Compound; Symmetry; System; Functional; Remark; Result; observed
ordered SnS0.25Se0.25Te0.5; Pm, no. 6; -; r²SCAN+rVV10; -; directionally averaged hole effective mass (harmonic mean) 0.192 mₑ; -
SnS2; -; two-dimensional crystal, bilayer, 0° twist, S atop Sn; PBE+D3(BJ); -; "unit-cell edge length a 3.666 Å; nearest-neighbor distance averaged over all atoms 2.583 Å; height difference Δz between the highest and lowest atoms 8.905 Å; centre-to-centre interlayer spacing 5.942 Å"; -
WSSe; -; two-dimensional crystal, 180°-twisted bilayer with S in the hollow position; LDA; -; adhesion energy between the two layers 0.154 J/m^2; -
LaLuGeI2; -; two-dimensional crystal; PBE+D3(BJ); doubtful; electron affinity 4.3 eV; -
TaS2; -; two-dimensional crystal; rev-vdW-DF2; -; E_vac − E_F 5.3 eV; -
ordered Al0.5Ga0.5As; P3m1, no. 156; superlattice with a 4 + 4 repeat; PBEsol; doubtful; volume 23 Å³ per atom; -
AlInGa2SbAs3; R3m; 2 + 2 superlattice; PBE; -; "ρ 4.866 g cm⁻³; nearest-neighbor distance averaged over all atoms 2.546 Å; unit-cell edge length a 4.223 Å; cell length c 83.20 Å; In–neighbour distance averaged over the 4 closest atoms 2.685 Å; Al–neighbour distance averaged over the 4 closest atoms 2.564 Å"; -
BaAl4; I4/mmm, no. 139; -; PBEsol; -; volume 23 Å³ per atom; -
HfTiSi2; P21/m; -; PBEsol; -; volume 16 Å³ per atom; -
AgCu3Ni2Sn2; Pmm2, no. 25; -; SevenNet-l3i5 (machine-learned potential); -; heat of formation 0.0 eV per atom; -
BiSb; P21/m; 4 + 4 superlattice; PBEsol; doubtful: differences from other cells or methods may come from unequal k-meshes, smearings or other settings; near-Fermi-level density of states (DOS, window half-width ≈ 0.4 eV) 0.210 states/eV per atom; -
Ni; Fm-3m; -; RPBE; -; magnetic moment per atom 0.6 μ_B/atom; saturation moment per atom 0.62 μB (ground state)
ordered Mo0.5W0.5B4; Pmmn, no. 59; superlattice with a 2 + 2 repeat; PET-MAD-S 1.6 (machine-learned potential); -; "G_H 270.3 GPa; aggregate Young's modulus Y (VRH) 620.2 GPa"; -
Bi2S3; -; two-dimensional crystal, 2L, θ = 180°, S atop S; PBE+D3(BJ); -; "unit-cell edge length a 3.994 Å; nearest-neighbor distance averaged over all atoms 2.775 Å; height difference Δz between the highest and lowest atoms 16.79 Å; centre-to-centre interlayer spacing 10.14 Å"; -
ordered In0.5Ga0.5Se0.5Te0.5; -; two-dimensional crystal, 2L, θ = 0°, Se-over-hollow registry; HSE06@PBE; doubtful; ionization potential 5.1 eV; -
CuIr; P4/nmm, no. 129; superlattice with a 2 + 2 repeat; PBE; -; "near-Fermi-level density of states (DOS, window half-width ≈ 0.4 eV) 0.754 states/eV per atom; G_H 102.1 GPa; aggregate Young's modulus Y (VRH) 264.0 GPa; unscreened plasma energy averaged over polarisation directions 4.675 eV; intraband plasma energy for polarisation parallel to the basal plane 4.682 eV; intraband plasma energy for polarisation parallel to the c axis 4.661 eV"; -
Zn4S2TeSe; P-4m2; 2 + 2 superlattice; HSE06@PBE; -; computed bandgap energy 2.0 eV; -
TiMo2RuN2; Imm2, no. 44; -; r2SCAN; -; heat of formation -0.6 eV per atom; -
ordered Mg0.25Cd0.75Se; P-43m, no. 215; -; WC; -; directionally averaged hole effective mass (harmonic mean) 0.220 mₑ; -
TiRu2Al; P4/mmm, no. 123; -; PBE; doubtful: the average over energy may be far from the value at the Fermi level itself, and can even change the other way; near-Fermi-level density of states (DOS, window half-width ≈ 0.4 eV) 0.557 states/eV per atom; -
NiPd; P-6m2, no. 187; superlattice with a 1 + 1 repeat; MEAM (force field); -; "G_H 66.52 GPa; aggregate Young's modulus Y (VRH) 178.3 GPa; ω_max(Γ) of the simulation cell 230.4 cm⁻¹; ν_H 0.340; longitudinal acoustic velocity (polycrystalline average) 5.141 km/s; isotropic aggregate V_S 2.532 km/s"; -
MgSnSe2; Pm; -; PBEsol; -; heat of formation -0.7 eV per atom; -
NiFe; P-6m2, no. 187; -; WC; -; magnetic moment per atom 1.6 μ_B/atom; NiFe (alloy, Fm-3m): saturation moment per atom 1.64 μB (magnetic induction)
Li2InAs; P4/mmm, no. 123; -; PET-OMAD-S (machine-learned potential); -; volume 17 Å³ per atom; -